| Crystal | Space group | Functional | Volume [Å³ per atom] | experiment |
|---|---|---|---|---|
| Ti2GaN MAX phase | - | MS2 | 12.8 | - |
| cubic LaPdBi | F-43m | PBE0 | 27.5 | - |
| hexagonal Hf5Sn3 | P6_3/mcm | RPBE | 22.7 | volume 22.19 Å³/atom (diffraction) |
| NaI | Fm-3m | RPBE | 37.7 | volume 33.90 Å³/atom (diffraction) |